Within PBE+D3(BJ), 2H-PbI2 (P-3m1) (-1.5% biaxial strain in the (0001) plane) is found to have a cell volume per atom of 41.2 Å^3/atom. As measured, unstrained PbI2 (P-3m1) has a volume of 41.79 Å³/atom (diffraction).